formula	space group	case	theory	mean atomic volume [Å3/atom]	lab value
monoclinic CuVP2S6	C2	-	DFT (LDA)	17.7	-
trigonal PbCdTe2	P3m1	-	MACE-MPA-0 (machine-learned potential)	42.5	-
tetragonal ZrSiTe	P4/nmm	-1% uniaxial strain along [110]	PET-OMAD-S+D3(BJ) (machine-learned potential)	19.5	unstrained ZrSiTe (P4/nmm): volume = 21.58 Å³/atom (diffraction)
tetragonal Tl2CsScF6	I4/m	at 8 GPa	SevenNet-0 (machine-learned potential)	17.9	-
In2GaAlO6	Cm	-	MACE-MPA-0 (machine-learned potential)	12.3	-
delafossite AgAlO2	R-3m	-	SevenNet-0 (machine-learned potential)	11.4	AgAlO2 (P63/mmc): volume = 11.09 Å³/atom (diffraction)
trigonal GaAlSb2	P3m1	-	DFT-r2SCAN	29.2	-
CuGaO2	Pna21	-0.5% biaxial strain in the (100) plane	PET-OMat-S (machine-learned potential)	12.3	unstrained CuGaO2 (Pna21): volume = 11.90 Å³/atom (293 K, diffraction)
monoclinic Ge2Sb2S2Te3	Cm	at 2 GPa	SevenNet-0 (machine-learned potential)	27.7	-
tetragonal Cu2ZnSnS4	I-4	+1% biaxial strain in the (001) plane	PET-OMat-S (machine-learned potential)	20.5	unstrained Cu2ZnSnS4 (I-4): volume = 20.02 Å³/atom (293 K, diffraction)
tetragonal CsLiSnN2	P-4m2	+0.5% biaxial strain in the (001) plane	DFT-PBEsol	19.1	-
Hf2ZrN2	R3m	-	DFT-PBE	14.2	-